r²SCAN predicts that Mn$_{2}$FePtNi$_{8}$ (Cm) (biaxially strained by +0.8% in the (100) plane) has a mean atomic volume of 11.7 Å^3/atom.
PBEsol predicts that delafossite YCuO$_{2}$ (R$\bar{3}$m) (biaxially strained by +1.2% in the (10$\bar{1}$0) plane) has a mean atomic volume of 15.2 Å^3/atom.
r2SCAN+rVV10 gives ordered W$_{0.5}$Mo$_{0.5}$Se$_{2}$ (Cmm2) a mean atomic volume of 21.1 Å^3/atom.
optB88-vdW gives 1T-niobium ditelluride (ε_[11$\bar{2}$0] = -0.8%, uniaxial) a mean atomic volume of 28.6 Å^3/atom. In the lab, unstrained NbTe2 (C2/m) shows a volume of 26.20 Å³/atom (diffraction).
PET-OMat-S (machine-learned potential) gives CsKGe2As2 (P3m1) a mean atomic volume of 30.3 Å^3/atom.
vdW-DF predicts that LaAuS$_{2}$ (Pnnm) has a mean atomic volume of 27.2 Å^3/atom.
r2SCAN+SOC gives ordered Sr$_{0.5}$Ca$_{1.5}$IrAgN (Pmma) a mean atomic volume of 20.0 Å^3/atom.
r²SCAN predicts that Au$_{3}$Sb$_{2}$ (Ibam) has a mean atomic volume of 22.5 Å^3/atom.
mBEEF gives Pd$_{6}$Mg$_{2}$B (Fm$\bar{3}$m) a mean atomic volume of 14.3 Å^3/atom.
rev-vdW-DF2 gives gray arsenic (biaxially strained by -2.4% in the (0001) plane) a mean atomic volume of 21.8 Å^3/atom. Measurements on unstrained As (R-3m) find a volume of 21.53 Å³/atom (diffraction).
PBEsol gives Ag$_{7}$Zn$_{3}$ (C2/m) a mean atomic volume of 15.8 Å^3/atom.
HSE06 predicts that SrLa$_{2}$SnO$_{6}$ (R3) has a mean atomic volume of 15.8 Å^3/atom.
rev-vdW-DF2 gives TlHCl$_{2}$ (P2$_{1}$/m) a mean atomic volume of 25.8 Å^3/atom.
vdW-DF3-opt1 predicts that PtTe (P6$_{3}$/mmc) has a mean atomic volume of 21.9 Å^3/atom. As measured, it has a volume of 19.93 Å³/atom (diffraction).
MEAM (force field) gives Ni2Al3 (I4/mmm) (remark: doubtful: it relaxed to a cell whose proportions differ from the given one's by over 8%) a mean atomic volume of 12.8 Å^3/atom.
LDA gives Ti2HfS4Se2 (Cm) (at 2 GPa) a mean atomic volume of 18.8 Å^3/atom.
LDA gives Li$_{7}$Au$_{2}$ (P$\bar{3}$1m) a mean atomic volume of 15.6 Å^3/atom.
r2SCAN-L gives ScTiRu (Pmmm) a mean atomic volume of 17.1 Å^3/atom.
LDA gives CsBiSSe (R3m) (biaxially strained by +0.8% in the (0001) plane) a mean atomic volume of 30.7 Å^3/atom.
SevenNet-l3i5 (machine-learned potential) gives Cu$_{2}$HgSiSeS$_{2}$Te (Cm) (ε_[001] = +2%, uniaxial) a mean atomic volume of 22.9 Å^3/atom.
r2SCANh predicts that CaCdV$_{2}$O$_{7}$ (C2) has a mean atomic volume of 14.3 Å^3/atom.
rSCAN gives EuRhGe$_{3}$ (I4mm) a mean atomic volume of 19.5 Å^3/atom.
r2SCAN+rVV10 gives Mn$_{3}$Cr$_{3}$Ge$_{2}$ (R32) a mean atomic volume of 11.4 Å^3/atom.
r²SCAN predicts that MgRuAl (Amm2) has a mean atomic volume of 14.9 Å^3/atom.